Computed values

Calculations on SnGe$_3$Si$_2$N$_8$ in Pm, no. 6 with MACE-MPA-0 (machine-learned potential) yield a volume of 12.7 Å³ per atom.

With GGA-PBE, we obtain for Ba2ZrPbO6 in P4/mmm a volume of 15.7 Å³ per atom.

Calculations on HfZr$_2$N$_3$ in P$\bar{3}$m1, no. 164 with MACE-MPA-0 (machine-learned potential) yield a volume of 12.1 Å³ per atom.

With GGA-PBE, we obtain for NaMnF$_3$ in Pm$\bar{3}$m, no. 221 (remark: not the ground state) a volume of 14.7 Å³ per atom. When NaMnF3 (Pnma) is measured, the volume is 12.76 Å³/atom (diffraction).

Calculations on chalcopyrite AgAlS$_2$ with GGA-PBEsol yield a volume of 20.7 Å³ per atom. In the lab, AgAlS2 (I-42d) shows a volume of 20.80 Å³/atom (diffraction).

Calculations on WMoO$_6$ in Fm$\bar{3}$m, no. 225 with GGA-PBE yield a volume of 13.9 Å³ per atom.

Calculations on InSb-I with r2SCAN meta-GGA yield a volume of 35.2 Å³ per atom. As measured, InSb (F-43m) has a volume of 34.12 Å³/atom (diffraction).

With GGA-PBEsol, we obtain for CoRh$_2$Ni$_3$Al$_6$ in Pmm2, no. 25 a volume of 12.2 Å³ per atom.

Calculations on Pt$_4$SiHf$_3$ in Pm, no. 6 with GGA-PBEsol yield a volume of 17.4 Å³ per atom.

Calculations on MnCoO$_2$ in I4$_1$/amd, no. 141 with MACE-MPA-0 (machine-learned potential) yield a volume of 11.0 Å³ per atom.

With GGA-PBEsol, we obtain for Ba$_2$BiTaO$_6$ in Amm2, no. 38 a volume of 16.7 Å³ per atom.

Calculations on PbAgOF in P4/nmm, no. 129 with SevenNet-l3i5 (machine-learned potential) yield a volume of 16.0 Å³ per atom.

With PET-OMat-S (machine-learned potential), we obtain for MnCoP in P$\bar{6}$2m, no. 189 (-1.2% biaxial strain in the (0001) plane) a volume of 11.2 Å³ per atom. In the lab, unstrained MnCoP (Pnma) shows a volume of 11.68 Å³/atom (diffraction).

With PET-OMat-S (machine-learned potential), we obtain for Ru$_2$Co$_5$Ni in P4/mmm, no. 123 a volume of 11.6 Å³ per atom.

Calculations on GaB$_7$N$_4$P$_4$ in Pmm2, no. 25 with PET-OMAD-S+D3(BJ) (machine-learned potential) yield a volume of 11.9 Å³ per atom.

Calculations on InPO3 in R3m (-1.5% uniaxial strain along [11-20]) with rev-vdW-DF2 yield a volume of 11.8 Å³ per atom.